Calculated properties

According to PET-OMAD-S (machine-learned potential), orthorhombic HfTi2ZrSi4 in Pmmm has a volume of 16 Å³ per atom.

At the PET-MAD-S 1.6+D3(BJ) (machine-learned potential) level, CsCl-type CsBr shows a volume of 39 Å³ per atom.

At the DFT-PBE level, cubic ScNbFe4 in F-43m shows a volume of 14 Å³ per atom.

At the Stillinger-Weber (force field) level, rhombohedral Hg4SeTe3 in R3m shows a volume of 32 Å³ per atom.

According to GFN1-xTB (tight binding), trigonal TiS2 in P-3m1 (remark: doubtful: it relaxed to a cell whose proportions differ from the given one's by over 8%) has a volume of 17 Å³ per atom. When it is measured, the volume is 18.96 Å³/atom (diffraction).

At the DFT-PBE level, C54-TiSi2 shows a volume of 14 Å³ per atom. As measured, it has a volume of 14.14 Å³/atom (diffraction).

At the PET-OMat-S (machine-learned potential) level, rhombohedral Al2PSb in R3m (pressure: 8 GPa) shows a volume of 23 Å³ per atom.

According to MACE-MPA-0 (machine-learned potential), 6R-CaGe2 in R-3m has a volume of 24 Å³ per atom.

At the PET-MAD-S 1.6 (machine-learned potential) level, rhombohedral Ti7NbC4 in R3m (biaxial ε∥ = +1.2%, (10-10) plane) shows a volume of 14 Å³ per atom.

According to PBE+D3(BJ), orthorhombic NiSnH3 in Cmcm has a volume of 11 Å³ per atom.

At the DFT (LDA) level, rhombohedral In4GaAl2As7 in R3m shows a volume of 26 Å³ per atom.

According to PET-OMat-S (machine-learned potential), orthorhombic HfZrO4 in Cmmm has a volume of 13 Å³ per atom.

According to DFT-PBEsol, monoclinic Sr3Pb3Nb4S16 in C2/m has a volume of 26 Å³ per atom.

At the DFT-PBE level, hexagonal Sc2SeTe2 in P-6m2 (biaxial ε∥ = -2%, (0001) plane) shows a volume of 30 Å³ per atom.

According to DFT-PBEsol, tetragonal CsNaTe in P4/nmm has a volume of 39 Å³ per atom.

At the GFN1-xTB (tight binding) level, trigonal Al3P2As in P3m1 (biaxial ε∥ = -1.2%, (0001) plane) shows a volume of 21 Å³ per atom.

According to DFT-PBEsol, orthorhombic Ti2SO in Imm2 has a volume of 12 Å³ per atom.

At the DFT-PBE level, tetragonal MgZnO2 in P-4m2 (biaxial ε∥ = -2%, (001) plane) shows a volume of 12 Å³ per atom.

According to DFT-r2SCAN, rhombohedral Al2PAs in R3m (biaxial ε∥ = -2.4%, (0001) plane) has a volume of 21 Å³ per atom.

At the DFT (LDA) level, monoclinic Cs2Pb2Cl3Br3 in Cm (biaxial ε∥ = -1.6%, (100) plane) shows a volume of 36 Å³ per atom.

According to r2SCAN+rVV10, trigonal WMoS2Se2 in P3m1 (biaxial ε∥ = -1%, (0001) plane) has a volume of 19 Å³ per atom.

According to DFT-PBEsol, trigonal AgInAsCl in P3m1 has a volume of 27 Å³ per atom.

According to PBEsol+D3, 2H-SnS2 in P-3m1 has a volume of 22 Å³ per atom.

At the DFT-r2SCAN level, tetragonal BaSnO2S in P4/mmm (pressure: 2.5 GPa) shows a volume of 17 Å³ per atom.